compound, symmetry, case, theory, volume [Å³/atom], experimental value
trimanganese silicide, No. 221, -, r²SCAN, 13, Mn3Si (Fm-3m): volume 11.67 Å³/atom (diffraction)
KNaAl2Ge2, No. 99, under 6 GPa pressure, r²SCAN, 21, -
Pt8Al, No. 139, -, r²SCAN, 15, -
MgNi5Sn, No. 123, -, rVV10, 14, -
MgSi2, P42/mnm, -, LDA, 23, -
LaNiNb2O7F, No. 123, -, r²SCAN, 14, -
LiSr4TaNb2O12, No. 139, -, MACE-MPA-0 (machine-learned potential), 13, -
GeBiTe3, No. 162, -, MACE-MPA-0+D3(BJ) (machine-learned potential), 32, -
Cr3AlB4, No. 47, -, PET-OMat-S (machine-learned potential), 9, volume 8.83 Å³/atom (diffraction)
Ga2AlNAs2, P3m1, -, SevenNet-0 (machine-learned potential), 20, -
C8H10N14O4, No. 2, (001)-plane biaxial strain: +1%, r2SCAN+D4, 10, "unstrained C8H10N14O4 (P-1): volume 9.96 Å³/atom (150 K, diffraction)"
AgCu2Cl4, P-42m, at 1 GPa, GGA-PBEsol, 22, -
MgRu2P, No. 63, -, GGA-PBEsol, 14, -
Co5Al, No. 189, -, PET-OMat-S (machine-learned potential), 11, -
Ga3AlBP5, No. 160, -, r2SCANh, 19, -
ScSn2N3, No. 164, -, r²SCAN, 13, -